Calculated properties

[HISS] mercuric oxide (HgO) (space group I4/m), on the lattice of CdO: calculated E_g^dir = 3.289 eV
[HSE] CuGa₄AlTe₈ (space group P4̄2m): ρ = 5.406 g cm⁻³, average distance from each atom to its closest neighbor = 2.617 Å, unit cell dimension a = 5.946 Å, unit-cell edge length c = 12.08 Å, average distance from the Ga site to its 4 nearest neighbors = 2.652 Å
[HISS] BaMgAg₂Si (space group I4̄m2), on the lattice of BaMgAg2Al: electronic density of states near the Fermi level (within about 0.2 eV) = 0.349 states/eV per atom
[LDA] CuAu-ordered CuInS2 (space group P-4m2), +1% biaxial strain in the (001) plane, other dimensions held (remark: doubtful: the gap is so narrow that the bands may be crossed or inverted): calculated E_g^dir = 0.110 eV [measured: unstrained CuInS2 (chalcopyrite, I-42d): band gap 1.53 eV (single crystal, 300 K, spectroscopic ellipsometry)]